According to PBEsol, delta-TiN has a mean atomic volume of 9.3 Å³/atom. Experimentally, TiN (Fm-3m) has a volume of 9.51 Å³/atom (diffraction).

At the PET-OMat-S (machine-learned potential) level, PdRuGe<sub>2</sub> in P2<sub>1</sub> shows a mean atomic volume of 15.0 Å³/atom.

According to r2SCAN+D3(BJ), WSnS<sub>3</sub>Se in P3m1 has a crystallographic density D<sub>x</sub> of 6.377 g/cm^3, a mean NN distance of 2.518 Å, a lattice constant a of 3.403 Å, a unit-cell parameter c of 12.40 Å and a mean distance between the tungsten site and the 6 closest atoms of 2.508 Å.

According to PBE, MgAlCH in P4/mmm (+0.75% [110] uniaxial strain) has an average DOS within approximately ±0.2 eV of the Fermi level of 0.104 states/eV per atom.

According to LDA+U, a two-dimensional crystal of CrAsS<sub>4</sub> (biaxial in-plane strain ε = +2.25%) (remark: not the ground state) has a largest on-site spin moment of 3.121 μB.

According to MACE-MPA-0 (machine-learned potential), ReMoB<sub>2</sub> in I4<sub>1</sub>md has a single-crystal elastic constant C44 of 200.9 GPa.

At the r²SCAN level, NiCoZnO<sub>4</sub> in Imma shows an average DOS within approximately ±0.4 eV of the Fermi level of 0.284 states/eV per atom, a spin polarization around the Fermi energy of 83.04 % and a largest on-site spin moment of 1.025 μB.

At the PET-MAD-S 1.6+D3(BJ) (machine-learned potential) level, TiSi<sub>2</sub>O<sub>6</sub> in C2 (biaxially strained by +0.8% in the (001) plane) shows a mean atomic volume of 14.1 Å³/atom.

At the SCAN level, Pb3Ti2SnO9 in Cm (remark: doubtful: it includes the strain energy of another functional's geometry) shows a ΔE<sub>f</sub> of -2.25 eV atom⁻¹.

At the SevenNet-0 (machine-learned potential) level, CdZn<sub>2</sub>CuO<sub>4</sub> in Pm shows a mean atomic volume of 13.3 Å³/atom.

According to PET-OMat-S (machine-learned potential), Mg<sub>4</sub>TeO<sub>7</sub> in F-43m (biaxially strained by -2.4% in the (001) plane) has an energy relative to the unstrained structure of 5.570 meV per atom and a mean in-plane stress σ<sub>∥</sub> (positive = tensile) of -2.827 GPa.

According to PW91, a two-dimensional crystal of GeInSbTe<sub>4</sub> (remark: doubtful) has an E<sub>vac</sub> − E<sub>F</sub> of 5.12 eV.